DFT results

Experimentally, Er2S3 (P21/m) has a band gap of 2.58 eV (monoclinic, single crystal).
Q: What does DD-RSH-CAM give for D-type Er2S3 (at the r2SCAN geometry) (remark: 4f levels left out)?
A: The calculated smallest direct band-gap energy E_g,dir is 2.67 eV.

Experiment gives FeSe2 (Pnnm) a bulk modulus of 121.6 GPa (marcasite-type orthorhombic, single crystal, 300 K, single-crystal X-ray microdiffraction in diamond anvil cell).
Task: estimate the r²SCAN+D3 result for marcasite-type FeSe2 [Pnnm].
Answer: bulk modulus B_0 130 GPa

Experimentally, Th2Se5 (Pbcn) has a volume of 24.07 Å³/atom (diffraction).
Task: estimate the HSE06 result for Th2Se5 [Pbcn].
Answer: V/N 24 Å^3/atom

Q: What does HSE06+D3 give for KEuSiS4 [P21]?
A: The site-resolved spin magnetic moment of Eu is 6.12 μB.

Measurements on OsP2 (Pnnm) find an optical gap of 1.2 eV (at 300 K, by optical reflectance, on a polycrystal).
Task: estimate the mTASK result for marcasite-type OsP2 (at the r2SCAN geometry).
Answer: calculated band-gap energy 1.1 eV

When Cs2AgBiCl6 (Fm-3m) is measured, a = 10.775 Å (powder X-ray diffraction at room temperature).
Q: What does vdW-DF2 give for Cs2AgBiCl6 double perovskite [Fm-3m]?
A: The lattice constant a is 11.106 Å.

In the lab, Ba3Zr2S7 (P42/mnm) shows a band gap of 1.28 eV (single crystal, 295 K, photoluminescence peak).
Q: What does G0W0 from HSE06 give for Ba3Zr2S7 [P42/mnm] (on the r2SCAN+rVV10 structure)?
A: The calculated smallest direct band-gap energy E_g,dir is 2.11 eV.

As measured, Ni2MnIn (Fm-3m) has a saturation moment per atom of 1.1 μB.
Task: estimate the RPBE result for Ni2MnIn [Fm-3m].
Answer: net magnetic moment μ 1.1 μB/atom